DFT results

## β-SnSe
DFT-HSE06 results
computed lowest direct bandgap: 0.71 eV
measured: SnSe (orthorhombic (GeS-type, Pnma)): smallest direct gap 1.07 eV (single crystal, 20 K, photoreflectance)

## NaAlSi3O8 [P-1]
DFT-HSE06 results
computed lowest direct bandgap: 6.90 eV
density: 2.58 g cm⁻³
energy relative to competing phases: -11 meV atom⁻¹
measured: density 2.6 g/cm³ (albite)

## Na3AlF6 [R-3], no spin
r²SCAN+rVV10 results
computed lowest direct bandgap: 7.74 eV

## PbAl2O4 [Ama2]
DFT-HSE06 results
computed lowest direct bandgap: 5.27 eV

## orthorhombic LaBi3O4Cl4 [Amm2, No. 38]
DFT-HSE06 results
computed lowest direct bandgap: 3.68 eV
bandgap calculated with spin–orbit coupling (SOC): 3.22 eV
density: 6.94 g cm⁻³
energy relative to competing phases: -4 meV atom⁻¹

## NaCaGaAs2 [Cmc21]
DFT-HSE06 results
computed lowest direct bandgap: 0.86 eV
density: 4.14 g cm⁻³

## ZnThN2 [R-3m]
DFT-HSE06 results
computed lowest direct bandgap: 3.12 eV

## rhombohedral Y2MgCBr4 [R-3m, No. 166]
DFT-HSE06 results
computed lowest direct bandgap: 1.71 eV